trigonal CrHfSb<sub>2</sub> (P-3m1), biaxially strained by -1% in the (0001) plane | rSCAN | net moment: 0.00 μB per atom
Mn2SeTe (P3m1) | DFT (PBE) (remark: not the ground state) | net moment: 2.48 μB per atom
LiFeNO4 (Pnma) | rev-vdW-DF2 (remark: not the ground state) | net moment: 0.57 μB per atom
trigonal Hf<sub>2</sub>Se<sub>8</sub>VZr (P-3m1) | rVV10 | net moment: 0.09 μB per atom
tetragonal Co<sub>2</sub>Fe<sub>2</sub>NiPt (P4mm) | SCAN | net moment: 1.77 μB per atom
triclinic Ba<sub>2</sub>F<sub>12</sub>Ni<sub>2</sub>V (P-1) | DFT (r2SCAN) | net moment: 0.18 μB per atom
rhombohedral MnSe (manganese monoselenide) (R-3m), (0001) in-plane biaxial strain of +1.5%, no out-of-plane cell relaxation | AM05+U | net moment: 0.00 μB per atom
cubic LaFeO<sub>3</sub> (lanthanum iron oxide) (Pm-3m), under 3 GPa pressure | SCAN | net moment: 0.73 μB per atom [experiment: LaFeO3 (orthorhombic perovskite, Pnma) at ambient pressure: saturation moment per atom 0.0088 μB (single crystal, in a saturating field, weak ferromagnetic moment of canted antiferromagnet, bulk)]
CaCrSnO5 (C2/c) | DFT (r2SCAN) | net moment: 0.25 μB per atom
orthorhombic LaMnSi<sub>2</sub> (Cmcm), biaxially strained by -2% in the (010) plane | DFT (PBE) | net moment: 0.49 μB per atom [experiment: unstrained LaMnSi2 (Cmcm): saturation moment per atom 0.45 μB (powder, 4.2 K, magnetisation extrapolated to infinite field)]
trigonal BeCu<sub>3</sub>O<sub>4</sub> (P3m1) | DFT-LDA | net moment: 0.00 μB per atom
monoclinic CoFeLa<sub>2</sub>O<sub>6</sub> (C2/c) | LAK | net moment: 0.50 μB per atom
tetragonal CrN (chromium(III) nitride) (I4/mmm) | PW91 | net moment: 0.00 μB per atom
CoAgCuPd (P3m1), +2.4% biaxial strain in the (0001) plane | DFT (PBE) | net moment: 0.51 μB per atom
monoclinic LiMn<sub>3</sub>NaO<sub>6</sub> (C2) | PBEsol+U | net moment: 0.45 μB per atom
trigonal NiPd (P-3m1) | DFT (PBE) | net moment: 0.49 μB per atom